| formula | space group | system | theory | remark | maximum zone-center phonon frequency (no LO-TO splitting) [cm^-1] | measured |
|---|---|---|---|---|---|---|
| Sr2CuO3 | Immm | +2% biaxial strain in the (010) plane | DFT-HSE06 | without LO-TO splitting | 555 | - |
| HgSn$_{4}$SeTe$_{4}$ | R3m | - | DFT-r2SCAN | without LO-TO splitting | 136 | - |
| GaSb$_{3}$N$_{3}$As | P3m1 | - | BEEF-vdW | without LO-TO splitting | 524 | - |
| YVO4 | I41/amd | +1% uniaxial strain along [001] | DFT-PBEsol | without LO-TO splitting | 898 | unstrained YVO4 (I41/amd): highest zone-centre phonon 891.1 cm⁻¹ (Raman) |
| GeBiTe$_{3}$ | R-3 | - | PBEsol+D3(BJ) | without LO-TO splitting | 293 | - |
| Sn$_{2}$SiS$_{3}$Se$_{3}$ | P3m1 | - | HSE06+D3(BJ) | without LO-TO splitting | 482 | - |
| ilmenite-type SnZnO$_{3}$ | R-3 | biaxial ε$_{∥}$ = -1.5%, (0001) plane | DFT-r2SCAN | without LO-TO splitting | 650 | - |
| Zn$_{2}$Mg$_{3}$Cu | Amm2 | - | DFT-HSE06 | without LO-TO splitting | 281 | - |
| Nb2AlC | R-3m | - | PET-MAD-S 1.6 (machine-learned potential) | without LO-TO splitting | 629 | - |
| Pt2Mo-type Ni$_{2}$Mo | - | (001) biaxial strain, ε$_{∥}$ = -4.5%, ε$_{⊥}$ = 0 | DFT-r2SCAN | without LO-TO splitting | 319 | - |
| In$_{4}$Tl$_{2}$KRbTe$_{4}$ | C2/m | in the RbKTl$_{2}$Au$_{4}$Te$_{4}$ lattice | DFT-PBEsol | without LO-TO splitting | 166 | - |
| Co3Si | P63/mmc | -1.2% uniaxial strain along [0001] | PET-MAD-S 1.6 (machine-learned potential) | without LO-TO splitting | 403 | - |
| Fe7Al2 | P-3m1 | +1.2% biaxial strain in the (0001) plane | DFT-r2SCAN | without LO-TO splitting | 342 | - |
| CsKRb2Mg4P4 | I4mm | -1% biaxial strain in the (100) plane | DFT-PBEsol | without LO-TO splitting | 339 | - |
| CaRhGa3 | I4mm | - | DFT-PBEsol | without LO-TO splitting | 249 | - |
| KTlI2 | R3m | - | SG4 | without LO-TO splitting | 106 | - |
| A15 AuTa$_{3}$ | - | uniaxial strain ∥ [001]: +1%, transverse dimensions constant | DFT-PBEsol | without LO-TO splitting | 206 | - |
| Sn3S2Se2Te2 | P3m1 | - | rVV10 | without LO-TO splitting | 267 | - |
| NbNiCuIn | F-43m | - | DFT-HSE06 | without LO-TO splitting | 191 | - |
| L12 Cu$_{3}$Pd | - | at a pressure of 4.5 GPa | DFT-PBEsol | without LO-TO splitting | 263 | - |
| Al$_{4}$CO$_{4}$ | Cmc2$_{1}$ | +1.5% [001] uniaxial strain | DFT-PBEsol | without LO-TO splitting | 888 | - |
| PdIrGe | P-62m | - | SevenNet-l3i5 (machine-learned potential) | without LO-TO splitting | 268 | - |
| AgHg2InSe4 | I-42m | - | DFT (LDA) | without LO-TO splitting | 212 | - |
| AlGa$_{3}$PAs$_{3}$ | P3m1 | biaxial ε$_{∥}$ = -2%, (0001) plane | PET-OMat-S+D3(BJ) (machine-learned potential) | without LO-TO splitting | 388 | - |
| CdB$_{2}$TiO$_{6}$ | R-3 | - | DFT-HSE06 | without LO-TO splitting | 1242 | - |
| Ca2SbI | R-3m | - | DFT-PBEsol | without LO-TO splitting | 205 | - |
| D022 Ni$_{3}$V | I4/mmm | shear strain of +1.12% between the [100] and [001] directions | DFT-r2SCAN | without LO-TO splitting | 279 | - |
| PtNiF$_{6}$ | R-3 | biaxial ε$_{∥}$ = +1.5%, (10-10) plane | DFT-r2SCAN | without LO-TO splitting | 583 | - |
| HgBa$_{2}$O$_{2}$Cl$_{2}$ | C2/m | - | DFT (LDA) | without LO-TO splitting | 603 | - |
| Zn$_{2}$Pd$_{2}$Ca | I4/mmm | - | DFT-PBEsol | without LO-TO splitting | 200 | - |
| L12 AgPt$_{3}$ | - | - | PET-OMat-S (machine-learned potential) | without LO-TO splitting | 186 | - |
| Ta$_{2}$Se | P4/nmm | uniaxial strain ∥ [100]: +2.4%, transverse dimensions constant | HSE06+D3(BJ) | without LO-TO splitting | 232 | - |